MgZrAl2(211) slab [P4/mmm, tetragonal]; r2SCAN; vacuum work function 3.84 eV
CuGaSiSe4 [I-4]; the study of doping limits (r2SCAN+rVV10, against HSE06's band edges); E_CBM − E_pin for n-type doping 1.24 eV; VBM-referenced Fermi energy at the hole-doping limit 0.23 eV
Be35Sn(CN2)36 [I-42m, tetragonal]; HSE06; calculated band gap with SOC 3.70 eV
ZnScGaO4(110) slab [Imma, orthorhombic]; r2SCAN; E_surf 1.18 J m-2
KCuZrS3 [Cmcm]; DD-RSH-CAM with spin-orbit coupling; calculated E_gap 1.90 eV [expt.: band gap 1.4 eV (powder, diffuse reflectance)]
CaAl2Ge2 [P-3m1], (10-12) surface; r2SCAN; E_surf 0.85 J m-2
Hf3MnFe8 [R3m], neutral Fe vacancy, Fe-rich; r2SCAN; formation energy E_f 2.77 eV
pyrite-type MgTe2 [Pa-3]; G₀W₀@r2SCAN (with r2SCAN's spin-orbit coupling added); calculated Eg^dir (G0W0+SOC) 2.15 eV; calculated direct QP gap minus fundamental QP gap (G_0W_0, SOC included) 0.00 eV
Ta2Cr3Si(11-23) slab [P63/mmc, hexagonal], spin-paired calculation; r2SCAN+rVV10; E_surf 3.82 J m-2
Ag2MgSiS4 [Pc, monoclinic]; HSE06; calculated direct band gap 3.25 eV
CdSiP2 chalcopyrite(103) slab; r2SCAN; E_surf 0.94 J m-2
TiSn2 [Fddd]; r2SCAN+rVV10; average volume per atom 22.1 Å³/atom
cubic perovskite SrFeO3(100) slab [Pm-3m, cubic]; RPBE; O adsorption energy (RPBE) 2.47 eV
HfTiInC [P-3m1, trigonal]; r2SCAN; E_f -0.78 eV atom⁻¹
chalcopyrite ZnSiAs2, neutral vacant zinc site; r2SCAN; change in total supercell magnetisation on introducing a vacancy 0.00 μ_B
NiAs-type BaO [P63/mmc]; r2SCAN+rVV10; rigidity modulus 31 GPa; Young's modulus of elasticity 82 GPa [expt.: BaO (Fm-3m): shear modulus 36 GPa (298 K)]
Hf2Al4C5 [R-3m, rhombohedral]; PBEsol; mass per unit volume 6.77 g/cc; ΔE vs. competing phases 28 meV per atom; density of states at the Fermi level 0.18 per eV per atom
CdTe [P6422]; r2SCAN+rVV10; bulk modulus 48 GPa [expt.: CdTe (zincblende, F-43m): bulk modulus 42 GPa]
ZnAl10O16 [R3m, rhombohedral], neutral vacant oxygen site, at the O-rich extreme; r2SCAN; formation energy E_f 6.15 eV
CaFe2As2(001) slab [I4/mmm, tetragonal]; RPBE; energy of adsorption of COOH (GGA-RPBE) -0.86 eV; energy of adsorption of HCOO (GGA-RPBE) -2.77 eV; difference in adsorption energies ΔΔE_ads(COOH − HCOO) at the RPBE level 1.911 eV
Sc15CrC8 [P3m1, trigonal]; r2SCAN; rigidity modulus 33 GPa; Young's modulus of elasticity 87 GPa
AgGeSiP3 [Cm]; r2SCAN; mass per unit volume 4.15 g/cc; ΔE vs. competing phases 22 meV per atom; E_coh per atom 3.68 eV atom⁻¹
AgCuZrTe3 [C2/m, monoclinic], temperature: 300; r2SCAN+rVV10; κL along c at 300 K (r2SCAN-BTE) 0.85 W/m-K
Ta6Co16Si7 [Fm-3m]; r2SCAN (remark: the magnetic order is undecided); maximum magnetic moment on an individual atom 1.11 μ_B; magnetic polarization J 0.00 T; Fermi-level spin polarization magnitude 0.00 %; min(E_non-FM) − EFM -9 meV per magnetic atom